scheelite ZrGeO4 by r2SCAN -> electron effective mass m* 1.00 m_0
TiMnFePt (Pmmm) by PBEsol -> near-Fermi-level density of states (DOS, window half-width ≈ 0.2 eV) 0.818 states/eV per atom, ⟨vF⟩ 2.625 10⁵ m/s, spin polarisation of the electronic states near the Fermi level -20.15 %, maximum spin magnetic moment on a single atom 2.954 μ_B
BaRuO3 (P21/m) by HSEsol -> K0 143 GPa
tetragonal NbVO5 (P4/nmm, No. 129) by PET-OMAD-S (machine-learned potential) -> VRH shear modulus G 43.65 GPa, E_Hill 111.6 GPa, stiffness matrix element C11 213.3 GPa, stiffness matrix element C12 59.97 GPa, stiffness matrix element C13 47.01 GPa, stiffness matrix element C33 90.17 GPa
trigonal KNaPH (P3m1, No. 156), +1.5% uniaxial strain along [11-20] by HSEsol -> electron effective mass m* 0.28 m_0
trigonal Ta3V7FeAl (P3m1, No. 156), on the lattice of Ta3Mn7FeAl by AM05 -> near-Fermi-level density of states (DOS, window half-width ≈ 0.4 eV) 0.915 states/eV per atom
trigonal ordered In0.5Ga0.5P (P3m1, No. 156), -1.5% biaxial strain in the (0001) plane by GLLB-SC -> electron effective mass m* 0.12 m_0 [measured: In0.5Ga0.5P (alloy, F-43m): electron mass 0.092 m_e (film, optically detected cyclotron resonance)]
Mn7InN2 (P4/mmm) by SOGGA (remark: doubtful) -> magnetic moment 0.1 Bohr magnetons per atom
trigonal Ti6Al2O (P-3m1, No. 164), at 6 GPa by r2SCAN -> volume change -3.888 %
tetragonal Zr2CoN2 (I4/mmm, No. 139) by MACE-MPA-0 (machine-learned potential) -> lowest ω_opt(Γ) (< 0 if imaginary) 120.9 cm⁻¹
cubic Rb2CaPbBr6 (Fm-3m, No. 225) by PBEsol -> formation enthalpy -1.7 eV per atom
cubic GdGaO3 (Pm-3m, No. 221) by r2SCAN -> K0 210 GPa
rhombohedral Cr3MnSe8 (R-3m, No. 166), -1.5% biaxial strain in the (0001) plane by HSE06 -> calculated bandgap energy 0.0 eV
Ca2AgCuAs2 (P-6m2) by r²SCAN-L -> calculated bandgap energy 0.2 eV
tetragonal Gd2MoO6 (I-42m, No. 121), at 16 GPa by M06-SX -> calculated bandgap energy 5.1 eV [measured: Gd2MoO6 (C2/c) at ambient pressure: band gap 3.28 eV (powder, absorption edge from reflection spectrum)]
hexagonal Mn2Al (P-62m, No. 189) by AM05+SOC -> magnetic moment 0.9 Bohr magnetons per atom